barium digermanate (P-1, triclinic) / DFT (PBEsol) / volume 12.4 Å³ per atom
K2CaH2Cl2 (P4/mmm, tetragonal) / PBE+D3(BJ) / volume 25.8 Å³ per atom
Y2AsPS8 (I-4m2) / DFT (PBEsol) / volume 23.5 Å³ per atom
ordered Ga0.25Al0.75N (P3m1, trigonal), under uniaxial strain of -1.6% in the [0001] direction / DFT (PBEsol) / volume 10.6 Å³ per atom
FeCoNi2 (Pmma, orthorhombic) / MACE-MPA-0 (machine-learned potential) / volume 11.2 Å³ per atom
ZnSnPAs (Pmm2, orthorhombic) / revPBE+D3(BJ) / volume 23.3 Å³ per atom
InGa4AlSb6 (Cm, monoclinic), (001) biaxial strain, ε = +3% / DFT (PBE) / volume 32.3 Å³ per atom
cubic Laves phase LuAl2 (Fd-3m, cubic) / DFT (PBEsol) / volume 18.8 Å³ per atom
BiAlO3 (P6_3/mmc, hexagonal) / PET-OMat-S (machine-learned potential) / volume 13.1 Å³ per atom
ordered Si0.75Ge0.25O2 (Cmmm, orthorhombic) / MACE-MPA-0 (machine-learned potential) / volume 8.5 Å³ per atom
MnZn (Pm-3m, cubic) / DFT (PBE) (remark: not the ground state) / volume 13.3 Å³ per atom; vs experiment: volume = 14.47 Å³/atom (diffraction)
thallium lead triiodide (Pm-3m, cubic), external pressure of 6 GPa / PET-MAD-S 1.6 (machine-learned potential) / volume 40.0 Å³ per atom; vs experiment: TlPbI3 (Cmcm) at ambient pressure: volume = 40.81 Å³/atom (diffraction)
Ca2SbTaO6 (I4/m, tetragonal) / SevenNet-0 (machine-learned potential) / volume 14.0 Å³ per atom
Ta3W2Cr3N4 (P4mm) / DFT (PBE) / volume 11.4 Å³ per atom
cubic calcium zirconium trioxide (Pm-3m, cubic) / DFT (PBE) / volume 14.2 Å³ per atom; vs experiment: volume = 12.99 Å³/atom (diffraction)
KTiPCl (R3m, rhombohedral), under uniaxial strain of -3% in the [0001] direction / DFT (PBEsol) / volume 21.5 Å³ per atom